Simulation summary

* TiRuRhZn in F-43m: PET-OMat-S (machine-learned potential) bulk modulus 184 GPa
* Bi₂Sn₄P in R3̄m, Snᵢ⁰, 28 atoms per supercell: DFT-r2SCAN density of states within about 0.4 eV of the Fermi level 0.370 states/eV per atom
* Cu4Zn2Sn2SeS7 in P1, close pair: DFT-HSE06 calculated widest gap near the Fermi level 1.255 eV, calculated gap between filled and empty levels 1.255 eV
* GaCuPt₂ in I4/mmm, (100) facet, 6.0 Å thick film: MS-PBEl (remark: doubtful: it includes the strain energy of another functional's geometry) surface energy 1.8 J/m²
* TaWSi4 in C2/m, Bi substituting for Si (next to 5 Si, 4 Ta and 1 W), 1 in 24: rev-vdW-DF2 density of states within about 0.4 eV of the Fermi level 0.246 states/eV per atom
* A15 SnMo₃ in Pm3̄n, Pb_Sn, 1/8 substitution: r2SCAN+rVV10+SOC density of states within about 0.4 eV of the Fermi level 0.560 states/eV per atom
* Sc₇CBr₁₂ in R3, Se_Br (site 3 of 4), 1/24 substitution: PET-OMat-S (machine-learned potential) substitution energy 0.6 eV
* InMgCa in Pnma, (100) facet, 7.7 Å thick film: r2SCAN+SOC surface energy 0.8 J/m²
* BiSbSeTe₂, Sn_Sb in a sheet, 1/7 substitution: WC ionization potential 4.8 eV
* L12 SnPt₃ in Pm3̄m: r2SCAN-L (remark: doubtful: it includes the strain energy of another functional's geometry) formation energy -0.4 eV per atom [observed: formation enthalpy -200.8 kJ/mol (298 K, direct calorimetry)]
* galena (PbS), Sb_S, with 6.25% antimony: rVV10 (remark: doubtful) net spin moment of the cell 0.249 μB, largest spin moment on one atom 0.082 μB
* Al₆Ni₃Co₂Ru in I4mm, V_Co⁰ (14-fold site), 24 atoms per supercell: rev-vdW-DF2 density of states within about 0.4 eV of the Fermi level 0.490 states/eV per atom, net spin moment of the cell 0.004 μB, largest spin moment on one atom 0.003 μB
* Co₂La₆N in C2/m, (010) facet, 7.7 Å thick film: WC density of states within about 0.2 eV of the Fermi level 1.102 states/eV per atom
* 1T-VSe₂, Nb_V, 1/9 substitution: rVV10 density of states within about 0.4 eV of the Fermi level 0.695 states/eV per atom, spin polarisation near the Fermi level 30.07 %, net spin moment of the cell 6.911 μB, largest spin moment on one atom 0.961 μB
* HgCd₅Se₄Te₂ in Cm, Teᵢ⁰, vs. pure elements, 36 atoms/cell: PET-OMat-S (machine-learned potential) formation energy 1.6 eV
* Pt₃V₂S₃Se₇, v_Pt⁰ (site 2 of 3) in a sheet, 30 atoms per supercell: DFT-r2SCAN height between the outermost atoms 3.569 Å, mean outward shift of the defect site's first shell of neighbours -0.118 Å, largest shift of a host atom 0.792 Å